DFT results

Q: What does r2SCAN meta-GGA give for NbO<sub>4</sub>Sc in No. 5?
A: The V/N is 13.2 Å³ per atom.

Task: estimate the r2SCAN meta-GGA result for AsCaHZn in No. 129.
Answer: m<sub>h</sub>* along the heaviest direction 5.50 m_0, energy separation to the next band at the valence band maximum 0.00 eV, minimum energy separation to the next conduction band for states near the CBM 0.00 eV, minimum splitting between the top two valence bands near the VBM 0.00 eV and average effective mass of the heavier carrier 0.82 m_0

Task: estimate the DD-r²SCANH with spin-orbit coupling result for BaNbO<sub>6</sub>Ta in No. 26.
Answer: calculated band gap E<sub>g</sub> 4.95 eV

Q: What does r2SCAN meta-GGA give for FeLaOP in No. 129?
A: The net spin moment is 0.00 Bohr magnetons per atom.

Task: estimate the r²SCAN+rVV10 result for Cs3PtGe4 in Pmmn.
Answer: plasma frequency anisotropy ω<sub>p</sub>,max/ω<sub>p</sub>,mid 3.8

Task: estimate the r²SCAN+rVV10 result for KLiTe in No. 129.
Answer: V/N 29.5 Å³ per atom
Experiment gives KLiTe (P4/nmm) a volume of 30.12 Å³/atom (diffraction).

Q: What does PBE, for the best-conducting or the mean polarisation give for As<sub>4</sub>Be<sub>4</sub>Na<sub>3</sub> in No. 187 (wavelength: 1550, thickness: 10)?
A: The lowest plasmon energy for the most conductive or the average polarisation is 1.16 eV.

Q: What does r2SCAN meta-GGA give for Br<sub>5</sub>InSn<sub>2</sub> in No. 140?
A: The energy separation to the next band at the valence band maximum is 0.21 eV, the average effective mass of the heavier carrier is 1.18 m_0 and the electron–hole mass asymmetry (larger mean mass divided by smaller) is 2.54.

Q: What does a learned potential, quasi-harmonic to first order, on a structure that the potential relaxed and DFT didn't give for Al<sub>3</sub>B<sub>6</sub>Cr<sub>8</sub> in No. 65?
A: The thermal expansion coefficient along the c axis at 300 K from a machine-learned potential is 7.9 ×10⁻⁶ K⁻¹.

Q: What does r²SCAN+rVV10 give for KHf3Bi5 in P63/mcm?
A: The highest zone-centre vibrational wavenumber excluding the longitudinal-optical (LO) shift is 229 1/cm, the lowest optical phonon frequency is 28 1/cm and the K vibrational wavenumber (in phase with its own images) is 191 1/cm.

Q: What does r2SCAN meta-GGA give for CsPbPd in No. 11?
A: The electrical resistivity at 300 K is 62.3 μΩ·cm.

Task: estimate the HSE06+D3 result for ZrI2 in P63/mmc.
Answer: calculated E<sub>g</sub>^dir 1.42 eV, density 6.73 g cm⁻³ and energy above the lowest-energy combination of other phases -78 meV per atom
In experiments on ZrI2 (α (β-MoTe2 type), P21/m), the band gap is 0.1 eV (approximate, electrical).

Task: estimate the Boltzmann equation in PET-MAD, on a structure that the potential relaxed and DFT didn't result for AsCaN in No. 62 (temperature: 300).
Answer: relative coherence contribution to the lattice thermal conductivity at 300 K (BTE, machine-learned potential) 10 %, four-phonon scattering fraction for heat-carrying phonons at 300 K (BTE, MLIP) 11 % and κ-weighted median phonon MFP (MLIP, BTE, 300 K) 8.6 nm

Task: estimate the r2SCAN meta-GGA result for InMn<sub>2</sub>Pd<sub>4</sub>Sn in No. 166.
Answer: root mean square Fermi velocity 8.18 10⁵ m/s and majority-minus-minority spin difference in the squared Drude plasma frequency Δ(ω_p²) 13.3 eV²

Task: estimate the r2SCAN meta-GGA result for AlH<sub>2</sub>La in No. 63.
Answer: V/N 14.6 Å³ per atom

Task: estimate the the Wannier-Mott model (on r²SCAN's masses and permittivity) result for CsCu<sub>3</sub>O<sub>2</sub> in No. 164.
Answer: Wannier-Mott exciton radius 2.8 Å and Wannier-Mott exciton binding energy 0.649 eV

Task: estimate the an independent-particle absorption spectrum (r²SCAN+rVV10, shifted to HSE06's gap) result for CsPSe<sub>4</sub>Zn in No. 23.
Answer: Δn at 589 nm 0.217, 589 nm refractive index 2.23 and calculated energy of the absorption threshold above the fundamental gap 0.34 eV

Task: estimate the derived from HSE06 and from r²SCAN's bands fitted to HSE06's (with spin-orbit coupling) result for Li<sub>4</sub>MgS<sub>2</sub>Se in No. 166 (temperature: 300, bands: hse06, carriers: holes, doping: 19).
Answer: calculated band-gap energy (incl. SOC) 4.06 eV

Task: estimate the PBE0 result for CNNaO in No. 167.
Answer: V/N 10.9 Å³ per atom

Task: estimate the r²SCAN, of the electrons alone, at long wavelengths result for arsenopyrite-type RuSbTe.
Answer: refractive index (RI) 4.311 and double refraction 0.422

Q: What does HSE06 hybrid DFT give for F<sub>6</sub>TaZn in No. 166?
A: The net spin moment is 0.00 Bohr magnetons per atom.

Task: estimate the r²SCAN+rVV10 result for HMoNaO<sub>5</sub>Zn in No. 62.
Answer: ΔH<sub>f</sub> -1.92 eV/atom

Q: What does r²SCAN+rVV10 give for F<sub>4</sub>H<sub>3</sub>NO in No. 160?
A: The V/N is 12.3 Å³ per atom.

Task: estimate the r2SCAN meta-GGA result for Br<sub>2</sub>CsO<sub>4</sub>Sb<sub>3</sub> in No. 38.
Answer: V/N 22.8 Å³ per atom